DFT results

hexagonal Ag3Mg in P63/mmc, no. 194; DFT-r2SCAN; electron-phonon resistivity at 300 K: 3.4 μΩ cm
hexagonal SnGaTi4N2 in P-6m2, no. 187; DFT-r2SCAN; electron-phonon resistivity at 300 K: 26.7 μΩ cm
tetragonal AlAuNb in I4mm, no. 107; DFT-r2SCAN; electron-phonon resistivity at 300 K: 38.6 μΩ cm
orthorhombic SnMo2P in Pmn21, no. 31, at the lattice parameters of Mo2AsP; DFT-PBEsol; electron-phonon resistivity at 300 K: 66.0 μΩ cm
rutile RuO2, +1.8% shear, axes [110] and [001]; DFT-PBEsol; electron-phonon resistivity at 300 K: 39.4 μΩ cm [observed: unstrained RuO2 (rutile, P42/mnm): resistivity 35 μΩ cm (single crystal, 295 K)]
trigonal In3NAs2 in P3m1, no. 156, under uniaxial strain of +3% in the [0001] direction, other dimensions fixed; DFT-PBEsol (remark: doubtful); electron-phonon resistivity at 300 K: 84.0 μΩ cm
fcc Pt, under uniaxial strain of +3% in the [001] direction, other dimensions fixed; DFT-PBEsol; electron-phonon resistivity at 300 K: 9.3 μΩ cm [observed: unstrained Pt (Fm-3m): resistivity 10.5 μΩ cm (bulk)]
orthorhombic AlScGe in Cmcm, no. 63; DFT-r2SCAN; electron-phonon resistivity at 300 K: 20.8 μΩ cm
hexagonal V2W3C5 in P-6m2, no. 187; DFT-PBEsol; electron-phonon resistivity at 300 K: 42.1 μΩ cm
orthorhombic NiPtGe2 in Pmc21, no. 26; DFT-r2SCAN; electron-phonon resistivity at 300 K: 19.1 μΩ cm
cubic AlPtTi6 in Pm-3, no. 200; DFT-PBEsol (remark: doubtful); electron-phonon resistivity at 300 K: 91.0 μΩ cm
Cu3In in I4/mmm; DFT-r2SCAN; electron-phonon resistivity at 300 K: 4.4 μΩ cm
Ti2Pt3 in C2/m; DFT-PBEsol; electron-phonon resistivity at 300 K: 64.5 μΩ cm
monoclinic AlIrMo4Nb2 in Pm, no. 6; DFT-r2SCAN (remark: doubtful); electron-phonon resistivity at 300 K: 202.5 μΩ cm
L10 PtV; DFT-PBEsol; electron-phonon resistivity at 300 K: 12.1 μΩ cm
tetragonal GaInTi2 in P4/mmm, no. 123; DFT-r2SCAN; electron-phonon resistivity at 300 K: 17.1 μΩ cm
tetragonal Ga2ZnSc3 in P4/mmm, no. 123; DFT-PBEsol; electron-phonon resistivity at 300 K: 27.5 μΩ cm
cubic AgPdSrBa in F-43m, no. 216; DFT-r2SCAN; electron-phonon resistivity at 300 K: 28.1 μΩ cm
trigonal PdTeSe in P3m1, no. 156; DFT-PBEsol; electron-phonon resistivity at 300 K: 19.8 μΩ cm
Pt2Si in I4/mmm, -2% uniaxial strain along [001]; DFT-PBEsol; electron-phonon resistivity at 300 K: 4.6 μΩ cm [observed: Pt2Si (I4/mmm): resistivity 35.2 μΩ cm (film, 295 K, four-point probe)]
orthorhombic SnSr in Cmcm, no. 63; DFT-r2SCAN; electron-phonon resistivity at 300 K: 45.0 μΩ cm
tetragonal Al3ZnY4 in P4/mmm, no. 123; DFT-r2SCAN; electron-phonon resistivity at 300 K: 23.4 μΩ cm
tetragonal Mo5V3 in P4/mmm, no. 123; DFT-r2SCAN; electron-phonon resistivity at 300 K: 5.8 μΩ cm
tetragonal CuRu2Nb in P4/mmm, no. 123; DFT-PBEsol; electron-phonon resistivity at 300 K: 17.3 μΩ cm
orthorhombic Rh2Pd in Immm, no. 71; DFT-r2SCAN; electron-phonon resistivity at 300 K: 11.9 μΩ cm
TaVW2 in P2/m; DFT-PBEsol; electron-phonon resistivity at 300 K: 8.2 μΩ cm
monoclinic V2TiZrN2 in Pm, no. 6; DFT-r2SCAN; electron-phonon resistivity at 300 K: 66.1 μΩ cm
TiMoN2 in Amm2; DFT-PBEsol (remark: doubtful); electron-phonon resistivity at 300 K: 31.4 μΩ cm
orthorhombic Al3CuRu2 in Cmmm, no. 65; DFT-r2SCAN; electron-phonon resistivity at 300 K: 14.4 μΩ cm
L12 TiPt3 in Pm-3m; DFT-PBEsol; electron-phonon resistivity at 300 K: 14.2 μΩ cm
trigonal NbTiZrN3 in P312, no. 149; DFT-r2SCAN; electron-phonon resistivity at 300 K: 50.2 μΩ cm
hexagonal NiRu2Mo in P-6m2, no. 187, under 4.5 GPa; DFT-PBEsol; electron-phonon resistivity at 300 K: 22.8 μΩ cm